Calculated properties

FeB-type titanium monosilicide, -2.25% biaxial strain in the (001) plane, other dimensions held / PBE / electronic DOS in a window of about ±0.2 eV centered on the Fermi energy 0.305 states/eV per atom / E(ε) − E(0) 18.47 meV/atom / half-trace of the in-plane stress tensor (compression negative) -8.917 GPa
SnCuNi2 (R3m), -2% biaxial strain in the (0001) plane / PBEsol / perpendicular strain ε⊥ along the (0001) normal 1.817 %
Ga2In4Se5S, sheet, -0.75% biaxial strain in its plane / PBE0@PBE / calculated band gap 3.3 eV
InB5Al2N8 (I-4m2) / PBEsol (remark: doubtful) / mh* (harmonic average over directions) 0.882 m0
HgI2 (mercury diiodide), sheet / PBEsol / unit-cell edge length a 4.378 angstrom / mean distance to the closest neighbouring atom 2.815 angstrom / out-of-plane distance between the outermost atoms 3.542 angstrom
HfWO4 (P4/mmm), +1.5% uniaxial strain along [001], other dimensions held / WC / electronic DOS in a window of about ±0.2 eV centered on the Fermi energy 0.769 states/eV per atom
InGa2PBi2 (I-4m2), +2% uniaxial strain along [100], other dimensions held / LDA / calculated band gap 0.0 eV
CaCO3 (Pnma) / SCAN / average electron effective mass 1.30 m0
HfNbZr2O8 (I-42m) / MACE-MPA-0 (machine-learned potential) / E_form -3.3 eV atom⁻¹
CoPd (R-3m), -1.5% biaxial strain in the (0001) plane / MEAM (force field) (remark: not the ground state) / mean atomic volume 13 A^3/atom
ReMoS3Se (P3m1), +2.4% biaxial strain in the (0001) plane / PBE+D3(BJ) / net magnetic moment μ 0.1 μB per atom
cuprite-type disilver oxide / MACE-MPA-0 (machine-learned potential) / mean atomic volume 19 A^3/atom [experimental value: volume 17.98 Å³/atom (diffraction)]
NiRuSi2 (P2_1) / MACE-MPA-0 (machine-learned potential) / mean atomic volume 12 A^3/atom
La2NF2Br (P-6m2) / PET-MAD-S 1.6 (machine-learned potential) / G_VRH 23.49 GPa / Hill-averaged Young's modulus 63.80 GPa / C11 160.3 GPa / C12 83.22 GPa / C13 31.96 GPa / C33 99.32 GPa
Ge4SSe2Te (Pm), +1.5% uniaxial strain along [100], other dimensions held / PBE0@PBE / calculated band gap 1.8 eV
GeO2, sheet / PBE / valence band maximum below the vacuum level 8.4 eV
ordered Sn0.5Si0.5O2 (Pmn2_1), +2.4% biaxial strain in the (001) plane, other dimensions held / PBE / calculated minimum direct band gap 1.181 eV
K4ZnP2 (R-3m), +3% biaxial strain in the (0001) plane / PBEsol / lowest optical-branch frequency at the BZ center (negative for an imaginary mode) 46.89 1/cm
CdAs2O6 (cadmium metaarsenate) (P-31m) / vdW-DF / C33 145.0 GPa / C44 41.13 GPa / Poisson's ratio from the Hill-averaged bulk and shear moduli 0.292 / longitudinal acoustic velocity (polycrystalline average) 6.051 km s⁻¹ / transverse acoustic velocity vT in polycrystalline form 3.280 km s⁻¹ / Debye temperature (elastic) 472.3 K
ordered WSe0.25Te1.75 (Pm), -1.5% biaxial strain in the (001) plane / PBE+D3(BJ) / longest Se–X distance (X = first-shell neighbor) 2.669 angstrom / perpendicular strain ε⊥ along the (001) normal 2.100 %
SbVSe4 (P-6m2), +2% biaxial strain in the (0001) plane, other dimensions held / PBE+D3(BJ) / mean distance to the closest neighbouring atom 2.672 angstrom / minimum first-shell distance around Se 2.554 angstrom / longest Se–X distance (X = first-shell neighbor) 2.790 angstrom
anti-Ruddlesden-Popper Ca4P2O / GLLB-SC / mh* (harmonic average over directions) 0.620 m0
Sn3S4Se2 (P-3m1), -0.75% biaxial strain in the (0001) plane / MACE-MPA-0+D3(BJ) (machine-learned potential) / E(ε) − E(0) 1.305 meV/atom / half-trace of the in-plane stress tensor (compression negative) -1.206 GPa
ScIn2P2As (P-6m2), at 1.5 GPa / PBE+D3(BJ) / unit-cell edge length a 4.400 angstrom / cell parameter along the c axis 9.238 angstrom / crystal density 4.411 g/cm3 / mean distance to the closest neighbouring atom 2.540 angstrom / minimum first-shell distance around P 2.540 angstrom / longest P–X distance (X = first-shell neighbor) 2.783 angstrom